First-principles data

Formula & Symmetry & Case & lab value & Theory & Remark & Average volume per atom [Å³/atom] \\
\hline
orthorhombic BaCaPb & Pnma & pressure: 1 GPa & - & DFT-PBEsol & - & 36 \\
Sn7C & Pmm2 & - & - & DFT-r2SCAN & - & 30 \\
tetragonal V$_7$Ru & I4/mmm & - & - & DFT-PBEsol & - & 13 \\
Ba4AsSe3 & Pm-3m & - & - & WC & - & 35 \\
tetragonal Sr$_3$NiN$_2$O & P4/mmm & - & - & DFT-PBEsol & not the ground state & 17 \\
monoclinic La$_2$CoRu$_2$Ni & C2/m & - & - & MACE-MPA-0 (machine-learned potential) & - & 18 \\
rhombohedral TiSiC$_2$ & R3m & - & - & vdW-DF-cx & - & 12 \\
monoclinic YFeIn & C2/m & pressure: 8 GPa & - & DFT-HSE06 & doubtful: it relaxed to a cell whose proportions differ from the given one's by over 8% & 21 \\
orthorhombic Zr$_4$N$_3$O & Cmmm & - & - & SevenNet-l3i5 (machine-learned potential) & - & 12 \\
tetragonal BaAuSn$_3$ & I4mm & (001) biaxial strain, ε = -2% & unstrained BaAuSn3 (I4mm): volume = 27.75 Å³/atom (293 K, diffraction) & DFT-PBEsol & - & 27 \\
orthorhombic selenium & C222$_1$ & - & Se (P21/c): volume = 28.47 Å³/atom (173 K, diffraction) & r2SCAN+D3(BJ) & doubtful: it relaxed to a cell whose proportions differ from the given one's by over 8% & 29 \\
cubic MoTlF$_6$ & Fm$\bar{3}$m & - & - & DFT-PBEsol & - & 25 \\
monoclinic C$_7$H$_3$F$_2$N & P2$_1$/m & pressure: 3 GPa & C7H3F2N (P21/m) at ambient pressure: volume = 11.80 Å³/atom (172 K, diffraction) & r2SCAN+D3(BJ) & - & 10 \\
La2AsSe & C2/c & - & - & PET-OMat-S (machine-learned potential) & - & 29 \\
CoNi3GeSi3 & R3 & -3% biaxial strain in the (0001) plane & - & DFT-HSE06 & - & 11 \\
hexagonal krypton & P6$_3$/mmc & - & - & HSE06+D3 & doubtful: two programs disagree under rev-vdW-DF2 & 56 \\
trigonal TaSn$_3$Te$_8$ & P$\bar{3}$m1 & - & - & rev-vdW-DF2 & - & 30 \\
rhombohedral tin ditelluride & R$\bar{3}$m & pressure: 2 GPa & - & rev-vdW-DF2 & - & 30 \\
orthorhombic carbon ditelluride & Pbcn & - & - & rVV10 & - & 34 \\
I & I4/mmm & - & I (Cmce): volume = 41.15 Å³/atom (100 K, diffraction) & HSE06+D3(BJ) & - & 35 \\
tetragonal bismuth tetroxide & I4$_1$/amd & - & BiO2 (P21/m): volume = 23.80 Å³/atom (298 K, diffraction) & MS-B86bl & - & 18 \\
rhombohedral LiSc$_2$BiO$_6$ & R3 & (0001) biaxial strain, ε = -1.5% & - & DFT-r2SCAN & - & 12 \\
tetragonal CoPt$_7$ & I4/mmm & (001) biaxial strain, ε = +1.6% & - & DFT-PBEsol & - & 15 \\
rhombohedral LiYbSe$_2$ & R$\bar{3}$m & - & - & BEEF-vdW & - & 23 \\
hexagonal Hf$_3$Pd$_2$Al$_3$ & P$\bar{6}$2m & -2% axial strain in the [1$\bar{1}$00] direction & - & r2SCAN-L & - & 18 \\
trigonal ordered CdS$_{0.625}$Se$_{0.25}$Te$_{0.125}$ & P3m1 & - & - & DFT-HSE06 & - & 28 \\
orthorhombic ordered LaZn$_3$Si$_{0.5}$Ge$_{0.5}$ & Amm2 & - & - & HISS & - & 19 \\
cubic FeZn$_6$ & Fm$\bar{3}$m & moments aligned ferromagnetically & - & DFT-PBEsol & - & 14 \\
hexagonal V$_2$MoSe$_6$ & P$\bar{6}$m2 & - & - & r2SCAN+rVV10 & - & 21 \\
MnRu2Ga & R-3m & -0.75% biaxial strain in the (10-10) plane & - & DFT-PBEsol & - & 13 \\
trigonal Ge$_4$SiC & P3m1 & (0001) biaxial strain, ε = -3% & - & DFT-r2SCAN & - & 18 \\
CsRbH2 & P4/mmm & - & - & PBEsol+D3(BJ) & - & 23 \\